Calculated properties

formula & symmetry & lab value & theory & volume per atom [Å³ per atom] \\
\hline
P2Se5 & Fdd2 & P2Se5 (P21/c): volume = 26.97 Å³/atom (295 K, diffraction) & PBEsol & 28.1 \\